Simulation summary

When Ga7N2P5 (I-4m2) is calculated with HSE06 hybrid DFT, the onset of strong absorption (10 per μm) is 2.704 eV, the reflectance at 589 nm is 27.28 %, the refractive index at 589 nm is 3.175, the extinction coefficient at 589 nm is 0.182, the refractive index at 193 nm is 2.363 and the extinction coefficient at 193 nm is 3.108.

We ran PET-MAD-S 1.6 (machine-learned potential) on sigma-AlTa$_2$ (+0.5% [100] uniaxial strain) and found that its energy relative to the unstrained cell is 0.337 meV/atom and its uniaxial stress, positive in tension is 1.278 GPa.

We ran r2SCAN meta-GGA on BiCa$_2$I (R-3m) and found that its elastic Debye temperature is 176.0 K.

We ran HSE06 hybrid DFT on TaPt2Pd (Pmmn) (+1.6% biaxial strain in the (001) plane) and found that its computed band gap is 0.00 eV.

When ordered GeSe$_{0.8}$Te$_{0.2}$ (Immm) is calculated with DFT (PBEsol), the volume is 22.4 Å³/atom.

We ran HSE06 hybrid DFT on BiYSr$_2$O$_2$Te$_3$ (Cm) (+2.4% equibiaxial strain in (001), other strain components zero) and found that its mean distance to the nearest neighbour is 2.501 Å, its shortest distance from Y to its first shell of neighbours is 2.039 Å and its longest distance from Y to its first shell of neighbours is 2.039 Å.

When Au2CdGeTe4 (I-42m) is calculated with HSE06 hybrid DFT, the density of states within about 0.2 eV of the Fermi level is 0.018 states/eV per atom.

When CrNaSe$_2$ (P-3m1) is calculated with DFT-LDA, the volume is 19.6 Å³/atom. As measured, CrNaSe2 (R-3m) has a volume of 20.50 Å³/atom (300 K, diffraction).

When AlGeTaO6 (P42nm) is calculated with r2SCAN meta-GGA, the formation energy is -2.75 eV/atom.

When Ti3MoC3N (R3m) is calculated with PET-MAD-S 1.6 (machine-learned potential), the bulk modulus is 261 GPa.

We ran N12 on AlCd$_3$Pd$_4$ (I4/mmm) (remark: doubtful: it relaxed to a cell whose proportions differ from the given one's by over 8%) and found that its formation energy is -0.53 eV/atom.

When LiNbO3-type MnTiO$_3$ (under 7.5 GPa pressure) is calculated with PET-OMat-S (machine-learned potential), the volume is 10.6 Å³/atom. In the lab, MnTiO3 (R-3) at ambient pressure shows a volume of 10.89 Å³/atom (diffraction).

We ran DFT (PBEsol) on CrNbB$_2$ (Amm2) and found that its formation energy is -0.62 eV/atom.

We ran r2SCAN meta-GGA on CaCu2O3 (Pmmn) and found that its longest distance from Cu to its first shell of neighbours is 2.039 Å.

When Ni$_3$YSi$_2$ (P6/mmm) is calculated with PET-OMat-S (machine-learned potential), the volume is 13.9 Å³/atom.

We ran SevenNet-l3i5 (machine-learned potential) on In$_3$Y$_6$O$_2$ (I4/mmm) and found that its formation energy is -1.31 eV/atom.

When AgTeS$_2$ (Pmn2$_1$) is calculated with r2SCAN meta-GGA, the longest distance from Te to its first shell of neighbours is 2.378 Å.

When RuCuAl (Imma) (+1% uniaxial strain along [001]) is calculated with r2SCAN meta-GGA, the computed band gap is 0.00 eV.

When HgSn4Se5 (R-3m) is calculated with r2SCAN meta-GGA, the density of states within about 0.2 eV of the Fermi level is 0.090 states/eV per atom.

We ran PBEsol+DMFT on PdPb (Cmcm) and found that its largest lasting moment of a d shell in the paramagnet is 0.029 μB, its largest instantaneous moment of a d shell is 0.696 μB and its mass enhancement of the quasiparticles is 1.016.

We ran rev-vdW-DF2 on NbSCl$_2$ (C2) (remark: doubtful) and found that its electron effective mass is 1.50 m_e.

We ran WC on antiperovskite Sr3SnO (Pm-3m) (+4.5% shear strain between [110] and [001]) and found that its computed band gap is 0.00 eV.

We ran M05 on Al$_4$ZnAs$_4$S (R3m) and found that its computed band gap is 3.10 eV.

We ran HSE06 hybrid DFT on CuMgRbTe$_2$ (I-4m2) (+1% [110] uniaxial strain) and found that its computed smallest direct gap is 2.598 eV, its energy relative to the unstrained cell is 0.178 meV/atom and its uniaxial stress, positive in tension is 0.266 GPa.